{"formula": "Al2BP2As", "sg": "I-4m2", "case": "(100) surface, 9.1 Å film", "xc": "rSCAN", "remark": "doubtful: the gap is so narrow that the bands may be crossed or inverted", "calculated direct band gap [eV]": 0.716}
{"formula": "C1 F1 La1 N2", "sg": "P2_1/m, #11", "case": "(110) slab, 6.3 Å film", "xc": "HISS", "remark": "doubtful: the cells may differ in a second way, such as a distortion that only some of them made, so their differences needn't come from the stated change", "calculated direct band gap [eV]": 5.445}
{"formula": "zircon-type ScVO4", "sg": "I41/amd", "xc": "vdW-DF3-opt2", "calculated direct band gap [eV]": 2.722, "measured": "optical gap = 3.49 eV (77 K, lowest band of the luminescence excitation spectrum)"}
{"formula": "Bi2 Cs1 Pb2 Rb1", "sg": "Imm2, #44", "xc": "N12", "calculated direct band gap [eV]": 0.487}
{"formula": "KHI2", "sg": "I4/mcm", "case": "(100) surface, 11.8 Å film", "xc": "HSE06", "calculated direct band gap [eV]": 4.800}
{"formula": "YScCSe", "sg": "R3m", "case": "(11-20) surface, 7.1 Å film", "xc": "GW (G0W0 from r2SCAN)", "calculated direct band gap [eV]": 2.108}
{"formula": "As2 Mg2 Sr1", "sg": "P-3m1, #164", "case": "(11-20) slab, 13.2 Å film", "xc": "HSE06", "calculated direct band gap [eV]": 1.918}
{"formula": "Cd1 Pb2 Sn1 Te4", "sg": "P4mm, #99", "case": "(110) slab, 12.6 Å film", "xc": "HSE06", "calculated direct band gap [eV]": 0.990}
{"formula": "O1 Sr1", "sg": "P6_3/mmc, #194", "case": "(10-11) slab, 6.0 Å film", "xc": "r²SCAN", "calculated direct band gap [eV]": 2.132, "measured": "bulk O1 Sr1 (phase not stated): smallest direct gap = 5.79 eV (2 K, at X)"}
{"formula": "Al1 Bi1 O3", "case": "slab cut parallel to the (001) plane, about 10 Å thick (on the ordered crystal's own axes), with Ga for the outermost Bi", "xc": "HSE06", "calculated direct band gap [eV]": 3.495}
{"formula": "Cl1 O3 Pb1 V1", "sg": "Pnma, #62", "xc": "PBEsol", "calculated direct band gap [eV]": 2.158, "measured": "band gap = 2.25 eV (powder, diffuse reflectance)"}
{"formula": "Mo1 Re1 S4", "sg": "Pm, #6", "case": "two-dimensional crystal, 1 layer", "xc": "rVV10", "calculated direct band gap [eV]": 0.587}